Computed values

When Al6P4AsSb (P3m1, No. 156) is calculated with PET-OMAD-S (machine-learned potential), the bulk modulus is 73 GPa. We ran HSE06 on Ba3As2P4N8O6 (P-1, No. 2) (+2.4% axial strain in the [001] direction) and found that its calculated band gap is 5.26 eV. We ran HSE06 on CdPb3Te4 (C2/m, No. 12) and found that its formation energy is -0.44 eV per atom. When AgPdSc (I4mm, No. 107) is calculated with PET-OMat-S (machine-learned potential), the elastic constant C44 is 44.18 GPa and the Poisson's ratio (Hill average) is 0.356. When GaIn2Sc3N6 (P3m1, No. 156) (+3.38% [1-100]/[0001] shear strain) is calculated with optPBE-vdW, the calculated smallest direct gap is 1.200 eV. We ran MACE-MPA-0 (machine-learned potential) on TaP (I41md) (+0.8% biaxial strain in the (001) plane) and found that its energy relative to the unstrained cell is 2.411 meV/atom and its mean in-plane stress, positive in tension is 3.123 GPa. When Au2BaSiTe3Se (P1, No. 1) is calculated with PBEsol, the volume is 29.8 Å³ per atom. We ran LDA on AuK3SeS (R3c, No. 161) and found that its formation energy is -1.03 eV per atom. We ran TPSSh on ordered In0.4Ga0.2Al0.4P (I-4m2, No. 119) and found that its calculated band gap is 2.15 eV. We ran AFQMC on PbSe2 (Pnnm, No. 58) and found that its cohesive energy is 3.157 eV/atom. When WNb2B6 (R-3m, No. 166) is calculated with r2SCAN, the formation energy is -0.52 eV per atom. We ran r2SCAN on AlIrHfMg (F-43m, No. 216) (remark: without LO-TO splitting) and found that its highest zone-center phonon is 343 cm⁻¹. We ran M05-2X on Hg2PbZnSeTe3 (Pmm2, No. 25) and found that its calculated smallest direct gap is 3.138 eV. When Ni2ZrLa (Amm2, No. 38) is calculated with PBEsol, the Poisson's ratio (Hill average) is 0.359, the longitudinal speed of sound in a polycrystal is 3.963 km/s, the transverse speed of sound in a polycrystal is 1.859 km/s and the elastic Debye temperature is 234.9 K. When Ti2CN (P3m1, No. 156) is calculated with PBEsol, the density of states within about 0.4 eV of the Fermi level is 0.302 states/eV per atom. We ran r2SCAN on ordered Cs0.5Rb0.5I0.25Br0.75 (Cm, No. 8) and found that its electron effective mass is 0.39 electron masses. When VBe2 (P6_3/mmc, No. 194) (in the unit cell of Be2Mo) is calculated with r2SCAN, the mean distance to the nearest neighbour is 2.317 Å and the mean distance from the V site to its 16 nearest neighbours is 2.633 Å. We ran r2SCAN on MgBe4S2Se3 (R3m) and found that its density is 3.394 g/cm³, its mean distance to the nearest neighbour is 2.188 Å, its lattice constant a is 3.672 Å, its lattice constant c is 45.44 Å and its mean distance from the Be site to its 4 nearest neighbours is 2.221 Å. We ran HSE06 on InAl3P3As (Amm2) and found that its volume is 22.3 Å³ per atom. We ran r2SCAN on Ca4Ba3O7 (Immm, No. 71) and found that its electron effective mass is 0.72 electron masses. We ran PET-OMat-S (machine-learned potential) on Ni2Ge (P6_3/mmc, No. 194) (under biaxial strain of -1% in the (11-20) plane) (remark: without LO-TO splitting) and found that its highest zone-center phonon is 295 cm⁻¹. We ran HSE06 on Pd3Sr2O5 (Cmmm, No. 65) and found that its volume is 14.3 Å³ per atom. When AlAgSe2 (P3m1, No. 156) (-0.75% axial strain in the [1-100] direction) is calculated with GW (G0W0@HSE06), the calculated smallest direct gap is 2.330 eV. Experiment gives unstrained AlAgSe2 (I-42d) a band gap of 2.5 eV. When Ga7N2P2As3 (R3m) (+1.5% biaxial strain in the (0001) plane, other dimensions held) is calculated with PBEsol, the lowest optical phonon at the zone centre (negative if imaginary) is 37.42 cm⁻¹.